Calculated properties

Within LDA, ordered Mg0.5Hg0.5S in Cm (-2% isotropic strain within the (001) plane) is found to have a volume of 23.2 Å³ per atom. Within SevenNet-0 (machine-learned potential), Ti5ZnGa2 in I4/mmm is found to have a bulk modulus of 117 GPa. Pt4Ni5 in I4/mmm was studied in MEAM (force field), where its volume equals 12.8 Å³ per atom. Within SOGGA, As4SO7 in P-1 (at 1.5 GPa) is found to have a hole mass (harmonic mean over directions) of 1.248 m_e. Within HSE06+D3(BJ), C4H10N2O4 in P212121 (pressure: 2 GPa) is found to have a theoretical smallest direct gap of 6.747 eV. Experimentally, C4H10N2O4 (P212121) at ambient pressure has an optical gap of 5.1 eV (single crystal, UV-vis absorbance and diffuse reflectance edge). InCuFe2S4 in I-42m (+1.5% isotropic strain within the (001) plane) was studied in GGA-PBEsol, where its strain normal to the (001) plane equals -2.214 %. Cu2MnGeS4 in I-42m (+1% isotropic strain within the (001) plane) was studied in r²SCAN, where its largest spin moment on one atom equals 4.335 μB, its median energy of the optical transitions equals 4.904 eV, its energy relative to the unstrained cell equals 0.989 meV/atom and its mean in-plane stress, positive in tension equals 0.893 GPa. Experimentally, unstrained Cu2MnGeS4 (Pmn21) has an ordered moment of 4.3 μB (for Mn, neutron diffraction). MgCoAl4O8 in F-43m was studied in GGA-PBEsol, where its hole mass (harmonic mean over directions) equals 4.019 m_e, its shear modulus (Hill average) equals 95.28 GPa, its Young's modulus (Hill average) equals 246.2 GPa, its elastic constant C11 equals 274.7 GPa, its elastic constant C12 equals 158.7 GPa and its elastic constant C44 equals 132.8 GPa. Pb3ZnS4 in P-43m was studied in LMBJ, where its hole mass (harmonic mean over directions) equals 0.773 m_e. Within GGA-PBEsol, FeRh2Zn in P4/mmm is found to have a formation energy of -0.22 eV per atom. ordered Sc0.75In0.25N in Pm-3m (-1% isotropic strain within the (001) plane) was studied in GGA-PBEsol (remark: doubtful), where its static dielectric constant equals 67.0. Within PET-OMat-S (machine-learned potential), ZrPd7Pt in Imm2 is found to have a bulk modulus of 170 GPa. CaIrO3-type magnesium metasilicate (-1% isotropic strain within the (001) plane) was studied in r²SCAN, where its volume equals 8.0 Å³ per atom. When unstrained MgSiO3 (Pbca) is measured, the volume is 10.39 Å³/atom (diffraction). Within GGA-PBEsol, Ba2SrRuO6 in R-3 is found to have a formation energy of -2.24 eV per atom. HfZrPdS6 in P1 (+1% isotropic strain within the (010) plane) was studied in WC (remark: doubtful), where its electron effective mass equals 0.41 electron masses. TaIn2O4 in Imma was studied in GGA-PBEsol, where its volume equals 15.6 Å³ per atom. SrPbMo2O8 in I-4 (under uniaxial strain of +1.6% in the [001] direction, other dimensions fixed) was studied in GGA-PBEsol, where its energy relative to the unstrained cell equals 0.815 meV/atom and its uniaxial stress, positive in tension equals 1.536 GPa. Within GGA-PBEsol, Sb8O8Te3S in P4/mmm is found to have a density of states within about 0.4 eV of the Fermi level of 0.131 states/eV per atom. Within r²SCAN, K3AuSn4 in Pmmn (pressure: 2 GPa) is found to have a volume of 33.0 Å³ per atom. Within HSE06+D3, C7H7NO2Se4 in P21/c is found to have a theoretical smallest direct gap of 2.355 eV and a hole mass (harmonic mean over directions) of 2.619 m_e. Sb4Te3 in R-3m (under +5.4% shear between [11-20] and [0001]) was studied in GGA-PBEsol, where its energy relative to the unstrained cell equals 12.15 meV/atom and its shear stress equals 2.290 GPa. TeO2 (tellurium dioxide) in C2 was studied in MGGAC, where its theoretical smallest direct gap equals 3.476 eV. When TeO2 (alpha-TeO2 (paratellurite), P41212) is measured, the smallest direct gap is 3.79 eV (powder, diffuse reflectance spectroscopy). Within mTASK, SrLa2Te2F4 in I4/mmm (+2% axial strain in the [001] direction) is found to have a theoretical band gap of 1.69 eV. Ba2Mg6Si2Ge in Cm was studied in r²SCAN, where its volume equals 26.0 Å³ per atom. Within r²SCAN, ordered Ge0.5Si0.5O2 in Fdd2 (+1.5% axial strain in the [001] direction) is found to have a longest distance from Si to its first shell of neighbours of 1.627 Å and a mean transverse strain of -0.632 %. Within GGA-PBEsol, stillwellite-type calcium borophosphate is found to have a hole mass (harmonic mean over directions) of 1.359 m_e. Within HSE, Rb4TeSSe4 in Cm (+2.4% biaxial strain in the (100) plane, other dimensions held) is found to have a theoretical smallest direct gap of 1.807 eV. Ti8Ni in I4/mmm (pressure: 12 GPa) was studied in SOGGA11, where its density of states within about 0.2 eV of the Fermi level equals 1.753 states/eV per atom. Within WC, SnVMoS6 in P3m1 (at 3 GPa) is found to have a density of states within about 0.2 eV of the Fermi level of 0.311 states/eV per atom, a spin polarisation near the Fermi level of 31.22 % and a largest spin moment on one atom of 0.999 μB. NbRhCu4 in F-43m was studied in rSCAN (remark: doubtful: it includes the strain energy of another functional's geometry), where its formation energy equals -0.13 eV per atom. Within GGA-PBEsol, Sn3Te4 in C2/m is found to have a density of states within about 0.2 eV of the Fermi level of 0.543 states/eV per atom, a shear modulus (Hill average) of 5.80 GPa, a Young's modulus (Hill average) of 16.60 GPa, a Poisson's ratio (Hill average) of 0.431, a longitudinal speed of sound in a polycrystal of 2.681 km/s and a transverse speed of sound in a polycrystal of 0.932 km/s. Within GW (G0W0@r2SCAN), Sr3Y2MoO9 in P-3m1 (at the lattice parameters of Ba3Y2MoO9) is found to have a theoretical smallest direct gap of 3.728 eV.